Crystal  Symmetry  Theory  Volume [Å³/atom]  experiment
KAg2SbSe4  I-42m  PET-OMAD-S (machine-learned potential)  28.0  -
cubic MnAuCuAl  #216  DFT-PBEsol  14.1  -
orthorhombic CaGa$_2$Al  #62  DFT-PBEsol  20.7  -
monoclinic Mn$_4$FeNi$_5$  #12  MEAM (force field)  11.8  -
orthorhombic Ca$_2$SiTe$_2$Se$_2$  #65  mBEEF  31.7  -
Pb2OPo  P4/nmm  DFT-PBEsol  26.9  -
hexagonal MoRu$_2$Co  #187  DFT (r2SCAN)  13.5  -
tetragonal Na$_2$GaAlO$_4$  #82  DFT-PBEsol  12.6  -
rhombohedral Ta$_3$Fe$_8$Sn  #160  DFT-PBEsol  12.8  -
tetragonal Y$_4$HfN$_5$  #87  DFT-PBEsol  13.6  -
D019 WIr$_3$  -  r2SCAN+D3(BJ)-ATM  14.4  volume = 14.35 Å³/atom (diffraction)
monoclinic Fe$_2$Co$_3$Ni$_2$  #12  EAM (force field)  11.2  -
Sr2AuIn3  Cm  DFT (r2SCAN)  28.1  -
tetragonal Ta$_2$S  #129  rVV10  17.9  Ta2S (Pbcm): volume = 17.35 Å³/atom (diffraction)
monoclinic PdAuBi$_4$  #14  DFT-PBEsol  26.3  -
L12 Ni3Ge  Pm-3m  DFT-PBEsol  10.9  -
triclinic RbTeS$_2$  #1  DFT (r2SCAN)  33.4  -
hexagonal dilithium peroxide  #187  r2SCAN+D4  8.1  LiO (P63/mmc): volume = 8.47 Å³/atom (diffraction)
monoclinic Ga$_2$Al$_{10}$AsP$_7$Sb$_4$  #8  optPBE-vdW  24.2  -
monoclinic LaY$_2$Sc$_3$O$_9$  #8  DFT (r2SCAN)  12.9  -
rhombohedral KLi$_2$As  #166  DFT-PBEsol  23.2  -
CdZn2Te3  Imm2  r2SCAN+D4  30.2  -
hexagonal Sc$_3$RuCo$_2$Sn$_3$  #189  DFT-PBEsol  17.3  -
monoclinic InGa$_3$Te$_2$S$_2$  #6  r2SCAN+D3(BJ)  27.1  -